DFT results

With HSE06, we obtain for neutral interstitial In in In2PtHf6 (space group P-62m) (cell size N_atoms = 27) an average DOS within approximately ±0.4 eV of the Fermi level of 0.585 states/eV per atom.
Calculations on the (10-10) Ga5PtSc3 surface (space group P-62m) (17.2 Å thick film) with r2SCAN yield a workfunction of 3.81 eV.
With HSE06, we obtain for Hf2Ni2AlSb (space group I-42d) a bulk modulus of 139 GPa.
Calculations on Zn4Au2Sc3 (space group C2/m) with MACE-MPA-0 (machine-learned potential) yield a formation energy per atom of -0.52 eV per atom.
With r2SCAN+D3(BJ)-ATM, we obtain for a neutral In-on-Ru antisite (next to 4 In, 6 Ru and 4 Zr) in InRu3Zr2 (space group P4/mmm) (cell size N_atoms = 24) an average DOS within approximately ±0.4 eV of the Fermi level of 0.299 states/eV per atom.
Calculations on CaCoNi2Ga4 (space group R-3m) with MACE-MPA-0 (machine-learned potential) yield a bulk modulus of 81 GPa.
With optB88-vdW, we obtain for an Ag substitutional on Ta in Ta2Ca2O7 (space group Fd-3m) (1/8 substitution) (remark: doubtful: it includes the strain energy of another functional's geometry) a substitution energy of 12.27 eV.
With HSE06, we obtain for the (001) surface of Ir5Al6 (space group Immm) (12.7 Å film) a calculated E_gap of 0.00 eV.
With PBEsol, we obtain for Zr3HfS6 (space group C2/m) (remark: without LO-TO splitting) a highest Γ-point phonon frequency of 394 cm-1.
Calculations on Ba2NF (space group R-3m) with HSE06 yield a calculated E_gap of 1.91 eV.
With r2SCAN, we obtain for WAs2 (space group C2/m) a unit cell dimension a of 9.085 Å, a unit cell dimension b of 3.350 Å and a c-axis lattice parameter of 7.716 Å. In experiments on it, a = 9.079, b = 3.318, c = 7.692 Å (on the paper's own axes).
With r2SCAN+SOC, we obtain for the (110) InAgIrMg surface (space group F-43m) (9.1 Å thick film) a workfunction of 4.31 eV.
With PBEsol, we obtain for Co substituting for Fe in FeAsO4 (space group C2) (1 in 4) a total spin magnetic moment of the cell of 1 μB and a highest spin moment of any atom of 3.683 μB.
With r2SCAN, we obtain for the (110) surface of PuBi (space group Fm-3m) (6.7 Å film) (remark: not the ground state; doubtful: the cell isn't fully relaxed) an average DOS within approximately ±0.2 eV of the Fermi level of 1.404 states/eV per atom, a spin polarization ratio near the Fermi energy of 84.55 % and a highest spin moment of any atom of 5.234 μB.
Calculations on the (010) surface of GdSi (space group Pnma) (5.8 Å film) with HSE06 yield a calculated E_gap of 0.00 eV.
With PET-OMAD-S (machine-learned potential), we obtain for Pd3TeS2 (space group R32) a formation energy per atom of -0.25 eV per atom.